crystal; space group; case; experimental value; theory; remark; volume per atom [Å³/atom]
ordered Hg₀.₈Zn₀.₂Se₀.₄Te₀.₆; R3m; -; -; DFT (LDA); -; 30.8
PrCuO₃; R3̄c; -; -; DFT-PBEsol; -; 11.1
TaW2Ti4Mo2; C2/m; -; -; DFT-PBEsol; -; 15.9
VFe3; I4/mmm; -; -; N12; doubtful; 11.3
C₃H₃BrN₂O₃; P2₁/m; +1% (001) biaxial strain; -; r²SCAN+D3(BJ); -; 11.9
Rh₃ReAs₄; Pm; -; -; DFT-PBEsol; -; 15.4
413 MAX phase Ti₄AlN₃; -; +2% (101̄0) biaxial strain; unstrained Ti4AlN3 (P63/mmc): volume = 11.33 Å³/atom (diffraction); DFT-r2SCAN; -; 11.6
lutetium polonide; Fm3̄m; -; volume = 29.20 Å³/atom (diffraction); optB88-vdW; -; 30.2
2H-NbS2; P63/mmc; +1% uniaxial strain along [11-20]; -; optB88-vdW; -; 19.5
Cd4ZnHgSe5Te; Cm; -3% uniaxial strain along [001]; -; PET-OMat-S (machine-learned potential); -; 29.7
PtCuAl6; P4/mmm; at 6 GPa; -; EAM (force field); -; 14.5
Mg₂RuH₆; Fm3̄m; under an applied pressure of 3 GPa; -; r²SCAN-L; -; 7.6